First-principles data

Calculations on F6 Hg1 Ni1 (space group R$\bar{3}$, No. 148) with r2SCAN+rVV10 yield an E$_{form}$ of -1.73 eV/atom.

Calculations on Si3 Ta4 W1 (space group I4/mcm, No. 140) with r²SCAN yield an E$_{form}$ of -0.56 eV/atom.

With r2SCAN+rVV10, we obtain for ThSc3Zr6Pt7Au3Pb7Sn3 (space group R3m) an E$_{form}$ of -0.87 eV/atom.

With r²SCAN, we obtain for Ba2RhPd (space group P-3m1) an E$_{form}$ of -0.36 eV/atom.

Calculations on Co31 Mn32 (space group Im$\bar{3}$m, No. 229) with r²SCAN yield an E$_{form}$ of -0.08 eV/atom.

With r²SCAN, we obtain for O6 P2 Ru1 (space group C2/c, No. 15) an E$_{form}$ of -1.83 eV/atom.

Calculations on Sc3Ge6SbTe12 (space group P-1) with r2SCAN+rVV10 yield an E$_{form}$ of -0.49 eV/atom.

Measurements on Na2Ti6O13 (C2/m) find a formation enthalpy of -3.12 eV/atom (powder, 298.15 K, hydrofluoric acid solution calorimetry). With HSE, we obtain for Na2Ti6O13 (space group C2/m) an E$_{form}$ of -3.04 eV/atom.

Calculations on Al59 Mo10 Ti11 (space group P2/m, No. 10) with r²SCAN yield an E$_{form}$ of -0.39 eV/atom.

Calculations on Ac2 S7 Si2 (space group P$\bar{1}$, No. 2) with HSE yield an E$_{form}$ of -1.57 eV/atom.

Calculations on B2 Cl1 Mg2 N5 Y2 (space group R$\bar{3}$m, No. 166) with r²SCAN yield an E$_{form}$ of -1.53 eV/atom.

With r2SCAN+rVV10, we obtain for N1 O1 Ti3 (space group R3c, No. 161) an E$_{form}$ of -2.01 eV/atom.

Calculations on AcCdSbSe (space group Pmmn) with r2SCAN+rVV10 yield an E$_{form}$ of -1.23 eV/atom.

Calculations on Ag5 Al1 Te4 (space group P1, No. 1) with r2SCAN+rVV10 yield an E$_{form}$ of -0.13 eV/atom.

With r²SCAN, we obtain for Ca1 Co2 Ge2 (space group I4/mmm, No. 139) an E$_{form}$ of -0.40 eV/atom.

When V2N (P-31m) is measured, the formation enthalpy is -264.5 kJ/mol (298 K). With r²SCAN, we obtain for beta-V2N (space group P-31m) an E$_{form}$ of -1.09 eV/atom.

With r²SCAN, we obtain for LaAlN2 (space group I-42d) an E$_{form}$ of -1.43 eV/atom.

With r²SCAN, we obtain for Nb4MnAlSi2 (space group I4/mcm) an E$_{form}$ of -0.51 eV/atom.

Calculations on Ac3 Ge1 K1 Te3 (space group I4$_{1}$32, No. 214) with r2SCAN+rVV10 yield an E$_{form}$ of -1.59 eV/atom.

Calculations on Al1 Au1 F8 (space group Pccn, No. 56) with r2SCAN+rVV10 yield an E$_{form}$ of -2.13 eV/atom.

With r²SCAN, we obtain for Ba3 O1 Zn1 (space group Cmcm, No. 63) an E$_{form}$ of -1.08 eV/atom.

Calculations on ordered MgSe$_{0.75}$S$_{0.25}$ (space group Pm$\bar{3}$m, No. 221) with r2SCAN+rVV10 yield an E$_{form}$ of -1.51 eV/atom.

Calculations on Ba4 Sb2 Te1 (space group Pbam, No. 55) with r2SCAN+rVV10 yield an E$_{form}$ of -1.43 eV/atom.

With HSE, we obtain for Ag2 Al2 S1 Se3 (space group C2, No. 5) an E$_{form}$ of -0.80 eV/atom.

With r²SCAN, we obtain for Ga2GeS (space group I-42d) an E$_{form}$ of -0.38 eV/atom.

With r²SCAN, we obtain for Ga1 N2 Ti1 V2 (space group P6$_{3}$/mmc, No. 194) an E$_{form}$ of -1.25 eV/atom.

With HSE, we obtain for La5 O12 Y3 (space group I2$_{1}$3, No. 199) an E$_{form}$ of -3.58 eV/atom.

Calculations on Ca1 Na1 P1 (space group P$\bar{6}$2m, No. 189) with r²SCAN yield an E$_{form}$ of -0.97 eV/atom.

Calculations on Zr2Au2N (space group P-3m1) with r²SCAN yield an E$_{form}$ of -0.99 eV/atom.

With r²SCAN, we obtain for LaPdZn (space group Pnma) an E$_{form}$ of -0.72 eV/atom.

Calculations on N6 P3 Zn2 (space group I$\bar{4}$3m, No. 217) with r²SCAN yield an E$_{form}$ of -0.50 eV/atom.

Calculations on Al2 Be1 O7 Y2 (space group P$\bar{4}$2$_{1}$m, No. 113) with r²SCAN yield an E$_{form}$ of -3.44 eV/atom.